C<sub>16</sub>F<sub>8</sub>I<sub>2</sub> (P2<sub>1</sub>/c), under an applied pressure of 4 GPa / r2SCAN+D3(BJ) / volume 12.6 Å³/atom [measured: C16F8I2 (P21/c) at ambient pressure: volume = 15.33 Å³/atom (123 K, diffraction)]